Computed values

| Formula | Symmetry | System | Theory | Remark | Result | observed |
|---|---|---|---|---|---|---|
| InZr2C MAX phase | - | - | vdW-DF3-opt2 | - | unit-cell parameter a 3.347 angstrom; unit-cell edge length c 14.982 angstrom | a = 3.34, c = 14.91 Å (MAX phase) |
| klockmannite copper monoselenide | - | - | PBE0 | - | cell volume per atom 20.2 Å3/atom | volume 19.31 Å³/atom (diffraction) |
| tetragonal cerium dicarbide | - | - | r2SCAN meta-GGA | in its own antiferromagnetic order | total magnetic moment per atom 0.00 Bohr magnetons per atom | - |
| hcp cadmium metal | - | - | vdW-DF-cx | - | single-crystal elastic constant C33 54.4 GPa; single-crystal elastic constant C44 17.4 GPa; single-crystal elastic constant C66 38.3 GPa | C33 51.3 GPa (hexagonal, single crystal, 293 K, ultrasonic), C44 18.5 GPa (hexagonal, single crystal, 293 K, isothermal), C66 37.5 GPa (hexagonal, single crystal, 298 K) |
| NaCl-type neodymium mononitride | - | - | BLYP | - | enthalpy of formation -1.34 eV atom⁻¹ | formation enthalpy -1.69 eV/atom (rock salt) |
| Nowotny–Juza CdLiP | - | - | BLYP | - | calculated direct gap Eg^dir 0.34 eV | band gap 1.3 eV (half-Heusler) |
| rock salt ytterbium(II) selenide | Fm-3m | - | DFT-LDA | - | bulk elastic modulus 66 GPa | bulk modulus 61 GPa (298 K) |
| Ba2ZnWO6 (barium zinc tungstate) | Fm-3m | using the r²SCAN-relaxed structure | HISS | - | calculated band gap 5.21 eV | - |